Simulation summary

formula	space group	system	method	remark	result	measured
CsH2PO4	P21/m	-	PBE0	-	Debye temperature TD 230 K	-
CeCu2Si2 (cerium copper silicide)	I4/mmm	-	rev-vdW-DF2	in its own antiferromagnetic order	total magnetic moment per atom 0.00 μ_B/atom	-
CoGa3	P42/mnm	-	BEEF-vdW	-	spin magnetic moment μS on the cobalt atom 0.00 μ_B	-
half-Heusler SnNiTi	F-43m	-	BLYP	-	bulk elastic modulus 110 GPa	bulk modulus 124.9 GPa
Pb3Bi2S6	Cmcm	-	r2SCAN+rVV10, corrected for spin-orbit coupling	-	calculated band gap Eg 0.24 eV	-
CuCrO2	R-3m	-	PBE+D3	without LO-TO splitting	highest-frequency Γ mode without LO–TO splitting 672 cm^-1	highest zone-centre phonon 703 cm⁻¹ (3-layer polytype, powder, Raman)
SrIn2O4	Pnma	-	B3LYP	-	calculated band gap Eg 3.61 eV	band gap 3.6 eV (tunnel structure)
B33 PtHf	-	based on the r2SCAN crystal structure	RPA	-	ΔHf -1.14 eV atom⁻¹	formation enthalpy -226 kJ/mol (experimental value quoted from Gachon et al.)
Cs2MgGe3Se8	P212121	-	LAK	-	cell parameter a 7.801 angstrom; cell length b 13.087 angstrom; lattice constant c 18.170 angstrom	a = 7.663, b = 12.724, c = 17.772 Å (293 K, diffraction, on the paper's own axes)
VNaSi2O6	C2/c	-	AM05	-	spin magnetic moment μS on the vanadium atom 1.47 μ_B	-
marcasite-type RuP2	Pnnm	-	HSEsol	-	calculated band gap Eg 1.03 eV	optical gap 1.0 eV (ceramic, 298 K, approximate, sintered, diffuse reflectance)
β-MoAg2O4	-	-	HSEsol	-	ΔHf -1.17 eV atom⁻¹	formation enthalpy -840.6 kJ/mol (298.15 K)
rock-salt ZrN	Fm-3m	-	PBE+D3	-	atomic volume 11.8 Å^3/atom	volume 11.99 Å³/atom (diffraction)
lime (CaO)	-	-	revTPSS	-	atomic volume 13.9 Å^3/atom	volume 13.97 Å³/atom (293 K, diffraction)
rock-salt AgBr	Fm-3m	-	r2SCAN0	-	calculated minimum direct band gap 4.84 eV	AgBr (phase not stated): smallest direct gap 4.44 eV (4.2 K, exciton peak plus binding energy, optical absorption)
rock-salt EuO	-	based on the r2SCAN crystal structure	hybrid DFT (HSE06)	-	calculated band gap Eg 0.00 eV	band gap 1.1 eV (rocksalt)